Simulation summary

PET-OMAD-S (machine-learned potential) predicts that Na2InPb (F-43m) has an atomic volume of 27.2 Å^3/atom.

PET-OMat-S (machine-learned potential) predicts that ordered PbSnSeTe0.5S0.5 (Pmm2) has an atomic volume of 29.8 Å^3/atom.

DFT (PBEsol) predicts that MgSc2HfO6 (R-3) has an atomic volume of 12.0 Å^3/atom.

r2SCAN meta-GGA gives TiPdNi2Ge2 (P4mm) an atomic volume of 13.8 Å^3/atom.

vdW-DF-cx gives In3Ga3As4P2 (P3m1) an atomic volume of 25.4 Å^3/atom.

HSE06 hybrid DFT predicts that ordered KCl0.5Br0.5 (R-3m) has an atomic volume of 34.5 Å^3/atom.

DFT (PBEsol) predicts that ZrTiVSi6 (Cm) has an atomic volume of 14.2 Å^3/atom.

r²SCAN+rVV10 gives OsTlOCl4 (C2/m) an atomic volume of 21.5 Å^3/atom.

DFT (PBEsol) gives ordered In0.2Al0.8Sb0.2As0.8 (Imm2) (at 6 GPa) an atomic volume of 23.0 Å^3/atom.

PET-OMat-S (machine-learned potential) gives In7P2As2Sb3 (R3m) (+2.4% [0001] uniaxial strain) an atomic volume of 32.0 Å^3/atom.

MS-PBEl predicts that BaBiAsO6 (P312) has an atomic volume of 16.0 Å^3/atom.

r2SCAN meta-GGA gives ordered GaP0.25As0.5Sb0.25 (I-4) an atomic volume of 23.5 Å^3/atom.

DFT-LDA gives NiZnAs (F-43m) an atomic volume of 14.2 Å^3/atom.

DFT (PBEsol) gives TiCuSi2 (P4/nmm) an atomic volume of 13.4 Å^3/atom.

r²SCAN+D3(BJ) gives Fr2AgInCl6 (Fm-3m) an atomic volume of 29.0 Å^3/atom.

r2SCAN meta-GGA predicts that β-silicon nitride has an atomic volume of 10.4 Å^3/atom. In experiments on it, the volume is 10.40 Å³/atom (295 K, diffraction).

r2SCAN meta-GGA gives Li2AgPO4 (I-42m) an atomic volume of 10.8 Å^3/atom.

r2SCAN meta-GGA gives Sr4PtPd (C2/m) an atomic volume of 39.5 Å^3/atom.

SG4 gives CaTaN2 (R-3m) an atomic volume of 11.8 Å^3/atom.

vdW-DF2 predicts that Ta2W2Ag (I4/mmm) (remark: doubtful: it relaxed to a cell whose proportions differ from the given one's by over 8%) has an atomic volume of 18.7 Å^3/atom.

r²SCAN+rVV10 predicts that ordered Ta0.8Nb0.2 (R-3m) has an atomic volume of 17.9 Å^3/atom.

PET-OMat-S (machine-learned potential) predicts that TiZn5 (P2/m) has an atomic volume of 15.0 Å^3/atom.

r²SCAN+SOC gives SrAg2Ge2 (I4/mmm) an atomic volume of 21.5 Å^3/atom. Measurements on it find a volume of 21.49 Å³/atom (diffraction).

SevenNet-0 (machine-learned potential) gives Sc2CaSnO6 (R3) an atomic volume of 12.8 Å^3/atom.